First-principles data

intermetallic Tm<sub>8</sub>CoIn<sub>3</sub> in P6<sub>3</sub>mc; DFT-PBE; lattice parameter a 10.23 Å; c lattice constant 6.928 Å; vs observed: a = 10.186, c = 6.846 Å (X-ray powder diffraction)
GeSi3 in Cm, +1% uniaxial strain along [100]; DFT-PBEsol; lattice parameter a 20.38 Å; unit-cell parameter b 3.883 Å; c lattice constant 6.733 Å; crystal density 3.118 g cm⁻³; average nearest-neighbour interatomic distance 2.370 Å; minimum first-shell distance around Si 2.353 Å
VSi (vanadium silicide) in Cmmm; DFT-PBE; lattice parameter a 3.270 Å; unit-cell parameter b 4.264 Å; c lattice constant 3.731 Å; crystal density 5.044 g cm⁻³; average nearest-neighbour interatomic distance 2.481 Å; shortest interatomic distance involving V 2.481 Å
intermetallic AuCuSn<sub>8</sub> in C222; DFT-PBEsol; lattice parameter a 6.435 Å; unit-cell parameter b 11.61 Å; c lattice constant 6.450 Å; crystal density 8.342 g cm⁻³; average nearest-neighbour interatomic distance 2.773 Å; minimum first-shell distance around Au 2.857 Å
Zr<sub>2</sub>Fe<sub>3</sub>Ge (zirconium iron germanide) in P6<sub>3</sub>/mmc; DFT-PBE; lattice parameter a 5.013 Å; c lattice constant 8.192 Å; crystal density 7.871 g cm⁻³; average nearest-neighbour interatomic distance 2.606 Å; minimum first-shell distance around Fe 2.415 Å; longest Fe bond length in the first coordination shell 2.938 Å; vs observed: a = 5.02, c = 8.169 Å (MgZn2 type)
TaWCN in Pmm2; DFT-PBEsol; lattice parameter a 2.847 Å; unit-cell parameter b 2.921 Å; c lattice constant 5.052 Å; crystal density 15.45 g cm⁻³; average nearest-neighbour interatomic distance 2.202 Å
Na4TeO5 in P-1, -1.2% biaxial strain in the (100) plane; DFT-PBE; lattice parameter a 5.788 Å; unit-cell parameter b 5.746 Å; c lattice constant 8.529 Å; crystal density 3.954 g cm⁻³; average nearest-neighbour interatomic distance 2.109 Å; minimum first-shell distance around Na 2.303 Å; vs observed: Na4TeO5 (P-1): a = 5.563, b = 5.714, c = 8.462 Å (on the paper's own axes)
GaAlB<sub>2</sub>N<sub>4</sub> in P3m1; rev-vdW-DF2; lattice parameter a 2.828 Å; c lattice constant 9.709 Å; crystal density 4.307 g cm⁻³; average nearest-neighbour interatomic distance 1.700 Å
Li8SiGeO8 in Amm2, +1.6% uniaxial strain along [010]; DFT-PBEsol; lattice parameter a 5.937 Å; unit-cell parameter b 7.790 Å; c lattice constant 7.286 Å; crystal density 2.801 g cm⁻³; average nearest-neighbour interatomic distance 1.813 Å; minimum first-shell distance around Si 1.655 Å
Cs<sub>3</sub>Bi<sub>7</sub>Se<sub>12</sub> (cesium bismuth selenide) in Cm, +2% axial strain in the [100] direction; DFT-PBEsol; lattice parameter a 27.75 Å; unit-cell parameter b 4.184 Å; c lattice constant 13.05 Å; crystal density 6.464 g cm⁻³; average nearest-neighbour interatomic distance 2.951 Å; minimum first-shell distance around Se 2.787 Å; vs observed: Cs3Bi7Se12 (Cm): a = 27.733, b = 4.177, c = 13.286 Å (293 K, X-ray diffraction, on the paper's own axes)
RuNbO<sub>4</sub> (ruthenium niobium oxide) in Cmmm, +1.2% axial strain in the [010] direction; DFT-PBEsol; lattice parameter a 6.506 Å; unit-cell parameter b 6.675 Å; c lattice constant 3.076 Å; crystal density 6.413 g cm⁻³; average nearest-neighbour interatomic distance 1.999 Å; minimum first-shell distance around Ru 1.987 Å
MgZrH<sub>6</sub> (magnesium zirconium hydride) in R-3m; DFT-PBEsol; lattice parameter a 3.324 Å; c lattice constant 16.86 Å; crystal density 3.756 g cm⁻³; average nearest-neighbour interatomic distance 1.947 Å
WMo<sub>3</sub>S<sub>3</sub>Te<sub>5</sub> in Pm, under 4 GPa pressure; rev-vdW-DF2; lattice parameter a 5.745 Å; unit-cell parameter b 3.343 Å; c lattice constant 13.28 Å; crystal density 7.855 g cm⁻³; average nearest-neighbour interatomic distance 2.528 Å; minimum first-shell distance around Te 2.701 Å
HfGeSi<sub>4</sub>N<sub>8</sub> in I-4; DFT-PBE; lattice parameter a 6.768 Å; c lattice constant 6.684 Å; crystal density 5.159 g cm⁻³; average nearest-neighbour interatomic distance 1.777 Å; minimum first-shell distance around Hf 2.012 Å; longest Hf bond length in the first coordination shell 2.012 Å
HfWN<sub>2</sub> (hafnium tungsten nitride) in P-6m2, -1.6% axial strain in the [0001] direction; DFT-PBE; lattice parameter a 2.979 Å; c lattice constant 5.661 Å; crystal density 14.90 g cm⁻³; average nearest-neighbour interatomic distance 2.191 Å; minimum first-shell distance around N 2.153 Å; longest N bond length in the first coordination shell 2.591 Å
AlCoGeN in P-6m2, under 1.5 GPa pressure; rev-vdW-DF2; lattice parameter a 2.832 Å; c lattice constant 14.83 Å; crystal density 5.564 g cm⁻³; average nearest-neighbour interatomic distance 2.282 Å; mean distance between the cobalt site and the 3 closest atoms 1.822 Å
TaVCSn in Pmm2, under 10 GPa pressure; DFT-PBE; lattice parameter a 2.926 Å; unit-cell parameter b 3.002 Å; c lattice constant 7.400 Å; crystal density 9.265 g cm⁻³; average nearest-neighbour interatomic distance 2.150 Å
Mo<sub>6</sub>Ni<sub>11</sub>C<sub>5</sub> (molybdenum nickel carbide) in C2/m; DFT-PBE; lattice parameter a 10.97 Å; unit-cell parameter b 7.656 Å; c lattice constant 6.536 Å; conventional unit cell angle β 120.8 degrees
ScVAs<sub>3</sub>I<sub>3</sub> in Pm, +2.4% biaxial strain parallel to (001); PBE+D3(BJ); lattice parameter a 5.741 Å; unit-cell parameter b 3.821 Å; c lattice constant 10.72 Å; crystal density 5.125 g cm⁻³; average nearest-neighbour interatomic distance 2.634 Å; minimum first-shell distance around V 2.592 Å
α-quartz silicon(IV) oxide in P3<sub>2</sub>21; DFT-PBE; lattice parameter a 5.023 Å; c lattice constant 5.511 Å; crystal density 2.486 g cm⁻³; average nearest-neighbour interatomic distance 1.625 Å; minimum first-shell distance around Si 1.625 Å; longest Si bond length in the first coordination shell 1.628 Å; vs observed: a = 4.914, c = 5.405 Å (α-quartz), density = 2.65 g/cm³ (β-quartz (low-temperature, trigonal), 298 K)
Ni<sub>2</sub>GeSi in Pmn2<sub>1</sub>, -3.6% axial strain in the [100] direction; DFT-PBE; lattice parameter a 3.280 Å; unit-cell parameter b 5.442 Å; c lattice constant 5.804 Å; crystal density 6.993 g cm⁻³; average nearest-neighbour interatomic distance 2.328 Å; minimum first-shell distance around Ni 2.282 Å
intermetallic CoAuCu in P3m1, under 5 GPa pressure; DFT-PBE; lattice parameter a 2.713 Å; c lattice constant 12.77 Å; crystal density 13.03 g cm⁻³; average nearest-neighbour interatomic distance 2.563 Å; minimum first-shell distance around Cu 2.488 Å; longest Cu bond length in the first coordination shell 2.731 Å
Li<sub>2</sub>NbBiO<sub>6</sub> (lithium niobium bismuth oxide) in R-3, +3% biaxial strain parallel to (0001); DFT-PBE; lattice parameter a 5.425 Å; c lattice constant 14.06 Å; crystal density 5.724 g cm⁻³; average nearest-neighbour interatomic distance 2.021 Å; minimum first-shell distance around O 2.005 Å; longest O bond length in the first coordination shell 2.156 Å
SrVGe<sub>2</sub>O<sub>7</sub> in Cmcm; PBE+U; lattice parameter a 5.528 Å; unit-cell parameter b 15.59 Å; c lattice constant 7.343 Å
Mg<sub>2</sub>ZnO<sub>3</sub> (magnesium zinc oxide) in P-6m2, -1% biaxial strain parallel to (0001); DFT (r2SCAN); lattice parameter a 3.441 Å; c lattice constant 12.82 Å; crystal density 4.093 g cm⁻³; average nearest-neighbour interatomic distance 1.987 Å; minimum first-shell distance around Mg 1.986 Å; longest Mg bond length in the first coordination shell 2.153 Å
intermetallic PdPb<sub>2</sub> in I4/mcm, under 1.5 GPa pressure; DFT-PBEsol; lattice parameter a 6.838 Å; c lattice constant 5.779 Å; crystal density 12.80 g cm⁻³; average nearest-neighbour interatomic distance 2.924 Å; minimum first-shell distance around Pb 2.941 Å; longest Pb bond length in the first coordination shell 3.643 Å; vs observed: PdPb2 (I4/mcm) at ambient pressure: a = 6.859, c = 5.838 Å
MgSn<sub>3</sub>O<sub>4</sub> (magnesium tin oxide) in P4mm, under 6 GPa pressure; PBE+D3(BJ); lattice parameter a 3.825 Å; c lattice constant 8.206 Å; crystal density 6.146 g cm⁻³; average nearest-neighbour interatomic distance 2.123 Å; minimum first-shell distance around Mg 1.961 Å; longest Mg bond length in the first coordination shell 1.961 Å
WMoSi<sub>4</sub> (tungsten molybdenum silicide) in C2/m, -2% axial strain in the [100] direction; DFT-PBEsol; lattice parameter a 8.288 Å; unit-cell parameter b 3.214 Å; c lattice constant 6.396 Å; crystal density 8.226 g cm⁻³; average nearest-neighbour interatomic distance 2.559 Å; minimum first-shell distance around W 2.576 Å
Ba<sub>2</sub>Bi<sub>2</sub>O<sub>5</sub> (barium bismuth oxide) in P2<sub>1</sub>/c, -2.4% biaxial strain parallel to (001); DFT (r2SCAN); lattice parameter a 7.237 Å; unit-cell parameter b 7.362 Å; c lattice constant 6.340 Å; crystal density 7.763 g cm⁻³; average nearest-neighbour interatomic distance 2.196 Å; minimum first-shell distance around Bi 2.061 Å; vs observed: Ba2Bi2O5 (P21/c): a = 7.341, b = 7.579, c = 6.072 Å (synchrotron X-ray and neutron powder diffraction, on the paper's own axes)
GaBAsSb in Pmm2, +3% axial strain in the [100] direction; DFT-PBE; lattice parameter a 3.950 Å; unit-cell parameter b 3.881 Å; c lattice constant 5.607 Å; crystal density 5.356 g cm⁻³; average nearest-neighbour interatomic distance 2.331 Å; minimum first-shell distance around As 2.275 Å
Zr<sub>3</sub>CN<sub>2</sub> in P-3m1, +1.5% axial strain in the [1-100] direction; DFT-PBEsol; lattice parameter a 3.286 Å; c lattice constant 7.906 Å; crystal density 7.109 g cm⁻³; average nearest-neighbour interatomic distance 2.283 Å; minimum first-shell distance around Zr 2.273 Å; longest Zr bond length in the first coordination shell 2.347 Å
Ga<sub>3</sub>AlSb<sub>4</sub> (gallium aluminum antimonide) in R3m, +2% axial strain in the [0001] direction; DFT-PBE; lattice parameter a 4.387 Å; c lattice constant 43.84 Å; crystal density 4.930 g cm⁻³; average nearest-neighbour interatomic distance 2.698 Å; minimum first-shell distance around Al 2.699 Å; longest Al bond length in the first coordination shell 2.730 Å